When neutral P_As (site 1 of 2) in Sc6As3PS2 (C2/m) (36-atom supercell) is calculated with HSE06, the electronic density of states near the Fermi level (within about 0.4 eV) is 0.247 states/eV per atom.

When Fe_V in TiVO4 (Pca2_1) (1 out of 8) is calculated with HSE06, the average distance from the impurity site to the 6 nearest atoms is 1.996 Å.

When WSTe (R3m) is calculated with MGGAC, the CBM effective mass is 0.66 m0.

We ran HSE06 on KLaYMnO5 (Imm2) and found that its largest local magnetic moment (spin contribution) is 3.406 Bohr magnetons.

When a (001) slab of ScIrO4 (P2_1/c) (thickness t = 7.0 Å) is calculated with PBEsol, the surface energy γ is 1.3 J m⁻².

When the (001) surface of Ba2Si (Pnma) (10.0 Å film) is calculated with r2SCAN, the E_vac − E_VBM is 2.0 eV.

When Mg3ScZr2 (C2/m) is calculated with r2SCAN, the electronic density of states near the Fermi level (within about 0.4 eV) is 0.871 states/eV per atom.

We ran HSE06 on In3GaAl6As6Sb4 (C2) and found that its mean atomic volume is 27 Å³/atom.

We ran r2SCAN on Ni substituting for Mn (next to 2 Ir and 10 Mn) in Mn5Ir (P-62m) (1 in 30) and found that its electronic density of states near the Fermi level (within about 0.4 eV) is 1.166 states/eV per atom.

When neutral Vac_Nb in TiNb2Ge6 (C222) (vs. pure elements, 36 atoms/cell) is calculated with HSE06 (remark: doubtful: it includes the strain energy of another functional's geometry), the formation energy E_f is 3.6 eV.

When As_N (next to 4 Al) in Ga2Al3N4P (I-4m2) (x_As = 12.5%) is calculated with r2SCAN, the lattice parameter a is 3.387 Å, the lattice constant c is 23.13 Å, the average distance from the impurity site to the 4 nearest atoms is 2.283 Å and the ΔV_atom/V_atom is 8.642 %.

We ran r²SCAN+rVV10 on Sc4NiCu2Ga (R-3m) and found that its formation energy per atom is -0.4 eV/atom.

When Ca3La6B2CSn3 (C2/m) is calculated with r2SCAN, the mean atomic volume is 28 Å³/atom.

When a sheet of Hf2S2TeSe is calculated with MS2, the E_vac − E_VBM is 5.6 eV.

When In substituting for Mg in Mg2MoPd9 (P4/mmm) (1 in 8) is calculated with r²SCAN+SOC, the electronic density of states near the Fermi level (within about 0.4 eV) is 0.696 states/eV per atom.

Measurements on H4NF (P63mc) find a volume of 10.17 Å³/atom (diffraction). When H4NF-III is calculated with PBEsol, the mean atomic volume is 6 Å³/atom.

We ran PBEsol on RbCu4Se3 (P4/mmm) and found that its electronic density of states near the Fermi level (within about 0.4 eV) is 0.473 states/eV per atom.

When Li4Ge2S5O (Cm) is calculated with r2SCAN, the CBM effective mass is 0.42 m0.

We ran r2SCAN on a neutral In vacancy (site 2 of 2) in In4Ga2P3As3 (P-4m2) (24-atom cell, from the pure elements) and found that its formation energy E_f is 3.9 eV.

When a (010) slab of Na5InO4 (Pmmn) (thickness t = 3.8 Å) is calculated with LDA, the theoretical lowest direct bandgap is 0.904 eV.

We ran r²SCAN+D3(BJ) on Au_Ga in hexagonal gallium monotelluride (P6_3/mmc) (1 out of 16) and found that its lattice parameter a is 4.108 Å, its lattice constant c is 16.63 Å, its average distance from the impurity site to the 4 nearest atoms is 2.602 Å and its ΔV_atom/V_atom is -0.339 %.

When W_Ti in beta-dialuminium titanium pentaoxide (1 out of 6) is calculated with HSE06, the theoretical largest Eg near the Fermi energy is 3.280 eV, the theoretical electronic gap between occupied and empty levels is 1.431 eV and the net spin magnetization integrated over the cell is 2 Bohr magnetons.

We ran r²SCAN+SOC on a (100) slab of Hf2IrSi2 (P4/mbm) (thickness t = 12.4 Å) (remark: doubtful: it includes the strain energy of another functional's geometry) and found that its surface energy γ is 2.1 J m⁻².

We ran PBEsol on Ti2Au2Al3Ga (Fmmm) and found that its mean atomic volume is 16 Å³/atom.